Simulation summary

At the r²SCAN level, CdAl4As4S [R3m] shows a formation energy of -0.68 eV atom⁻¹.

According to r²SCAN, cubic Nb4O3N [Pm-3n] has a density of 7.18 g/cm^3, a decomposition energy (negative if stable) of 41 meV per atom, a crystal binding energy relative to isolated atoms of 6.85 eV atom⁻¹ and a N(E_F) of 0.24 per eV per atom.

At the r2SCAN+rVV10 level, rhombohedral SnBiSb2 [R3m] shows a density of 7.59 g/cm^3, a decomposition energy (negative if stable) of 50 meV per atom, a crystal binding energy relative to isolated atoms of 2.87 eV atom⁻¹ and a N(E_F) of 0.45 per eV per atom.

At the r²SCAN level, a (101)-oriented surface of tetragonal Ac2O3 [P4_2/nmc] shows a VBM depth below vacuum (semi-local functional) of 4.82 eV and an electron affinity E_ea calculated with a semilocal XC functional of 2.10 eV.

According to r²SCAN, TmCuO2 [P63/mmc] has a compression modulus of 139 GPa.

According to the study of a defect in HSE06 (with r2SCAN+rVV10's lattice and size correction), fluorine incorporated on the oxygen sublattice (FO) in monoclinic WO2Cl2 [Cc] has a depth of the defect donor level from the conduction band edge (HSE06 hybrid functional) of 0.88 eV and an ionisation energy of the defect's deepest level with respect to the nearer band edge (HSE06) of 0.88 eV.

At the r²SCAN level, orthorhombic Na2CuBeAl3Si2 [Imm2] shows a magnetization M of 0.00 μB/atom.

According to r²SCAN, perovskite LaRhO3 has an atomic volume of 12.5 Å3/atom. In the lab, it shows a volume of 12.43 Å³/atom (294 K, diffraction).